DFT results

Compound	Symmetry	System	Method	Average volume per atom [Å³ per atom]	experiment
Ru2LaGeSi	#107	-	PET-OMat-S (machine-learned potential)	18.5	-
L12 Pd3Mn	#221	-	PET-OMat-S (machine-learned potential)	15.1	Pd3Mn (I4/mmm): volume 14.83 Å³/atom (diffraction)
ZnCdSSe	#160	-1.5% [0001] uniaxial strain	Stillinger-Weber (force field)	23.4	-
CrCoNi2	P4/mmm	-	MACE-MPA-0 (machine-learned potential)	11.2	-